{"compound": "Cu2TeI5Br", "space_group": "P1", "method": "vdW-DF2", "average volume per atom [Å³ per atom]": 39.0}
{"compound": "ordered Sc0.75Ga0.25N", "space_group": "Cmmm", "method": "DFT (PBEsol)", "average volume per atom [Å³ per atom]": 10.8}
{"compound": "EuAg2Si2", "space_group": "I4/mmm", "measured": "volume = 19.48 Å³/atom (diffraction)", "method": "DFT (PBEsol)", "average volume per atom [Å³ per atom]": 18.6}
{"compound": "Ba2MgS2Cl2", "space_group": "I4/mmm", "method": "PET-OMAD-S (machine-learned potential)", "average volume per atom [Å³ per atom]": 27.0}
{"compound": "TaNi4Al5", "space_group": "P4/mmm", "method": "r2SCAN meta-GGA", "average volume per atom [Å³ per atom]": 12.7}
{"compound": "Mg2Cu3S4Te", "space_group": "R3m", "system": "+1.5% [0001] uniaxial strain", "method": "PET-OMat-S (machine-learned potential)", "average volume per atom [Å³ per atom]": 21.5}
{"compound": "GaSc4N5", "space_group": "I-4", "method": "r2SCAN meta-GGA", "average volume per atom [Å³ per atom]": 13.8}
{"compound": "Lu2OSeF2", "space_group": "R-3m", "system": "(11-20) in-plane biaxial strain of -2%", "method": "SevenNet-l3i5 (machine-learned potential)", "average volume per atom [Å³ per atom]": 14.5}
{"compound": "Pb2GeO4", "space_group": "P1", "method": "rVV10", "average volume per atom [Å³ per atom]": 16.9}
{"compound": "WS2O", "space_group": "P6/mmm", "method": "DFT-LDA", "average volume per atom [Å³ per atom]": 22.0}
{"compound": "RhNiMg2", "space_group": "P4/mmm", "method": "optB86b-vdW", "average volume per atom [Å³ per atom]": 14.3}
{"compound": "ordered Mg0.5Cd0.5S", "space_group": "R3m", "system": "at a pressure of 6 GPa", "method": "r2SCAN meta-GGA", "average volume per atom [Å³ per atom]": 22.1}